Computed values

compound, symmetry, system, expt., theory, remark, result
Cu₂ZnSiSSe₃, #8, "(010) surface plane, thickness t = 3.8 Å", -, r²SCAN, -, specific surface energy 0.5 J m⁻²
Ni₄Al, #87, "(001) surface plane, thickness t = 5.3 Å", -, HSE, doubtful: it includes the strain energy of another functional's geometry, specific surface energy 2.3 J m⁻²
ZrNi₅Si, #123, -, -, HSE, -, DOS within ~0.4 eV of EF 0.241 states/eV per atom
Mg₅Au₄Ge, #123, "(110) surface plane, thickness t = 9.2 Å", -, HSE, -, calculated energy band gap 0.0 eV
YCo₃Ga₂, #191, -, -, SCAN+rVV10, -, DOS within ~0.4 eV of EF 0.635 states/eV per atom; spin polarization near EF -31.39 %; maximum local spin moment 1.696 μ_B
TaNi5, Cmmm, "(100) surface, 7.2 Å film", -, GGA-PBEsol, -, specific surface energy 2.8 J m⁻²
SrPt₂B, #153, "Ga incorporated on the B sublattice (Ga(B)), 1/9 substitution", -, mBEEF, doubtful: it includes the strain energy of another functional's geometry, substitutional energy -0.8 eV
Ir₄Sb₃AsS₄, #146, -, -, PET-OMat-S (machine-learned potential), -, average volume per atom 18 A^3/atom
Li2IrCl6, R-3, -, -, rev-vdW-DF2, -, formation enthalpy -1.2 eV per atom
NiSO4, Cmcm, "neutral O interstitial, 48-atom cell", -, GGA-PBEsol, not the ground state, cell spin magnetic moment 16 μ_B; maximum local spin moment 1.621 μ_B
Zr₄AuGa, #124, "neutral Zr-on-Au antisite defect (Zr(Au)), supercell size: 24 atoms", -, r²SCAN, -, DOS within ~0.4 eV of EF 1.072 states/eV per atom
Ti3IrCo2, P-3m1, -, -, GGA-PBEsol, without LO-TO splitting, top zone-centre optical mode 283 cm-1
Si₂CGe, #42, "(100) surface plane, thickness t = 3.5 Å", -, DFT-LDA, doubtful: the gap is so narrow that the bands may be crossed or inverted, calculated energy band gap 0.1 eV
AlOCl, #29, "2D form, layer number N = 1", -, r2SCAN+D3(BJ), -, cleavage energy 0.2 J m⁻²
L10 NiPt, -, -, -, r²SCAN, -, a-axis length 2.709 Å; lattice constant c 3.574 Å
Ni3In, P63/mmc, -, -, GGA-PBEsol, -, DOS within ~0.4 eV of EF 1.170 states/eV per atom; maximum local spin moment 0.174 μ_B
CaCu₂Zn₂, #139, "(100) surface plane, thickness t = 8.2 Å", -, HSE, -, calculated energy band gap 0.0 eV
Ga₇PAs₆, #8, -, -, HSE, -, calculated widest band gap in the vicinity of the Fermi level 1.560 eV; calculated occupied-unoccupied gap 1.560 eV
DyAg₂In, #225, -, a = 6.91 Å (diffraction), GGA-PBEsol, -, a-axis length 6.902 Å
Sr8S2Te5Se, Immm, -, -, r²SCAN, -, formation enthalpy -2.1 eV per atom
GaVO₄, #13, -, -, r²SCAN, -, electron effective mass m* 1.72 m_0
Hf₂Zr₂N₃, #12, -, -, PET-MAD-S 1.6 (machine-learned potential), -, bulk modulus B 192 GPa
wurtzite CdO, -, "(11-20) surface plane, thickness t = 7.2 Å", -, GGA-PBEsol, -, ionization potential 6.0 eV
Si, #11, "(010) surface plane, slab thickness 9.6 Å, H-passivated", -, DFT-LDA, -, ionization potential 5.1 eV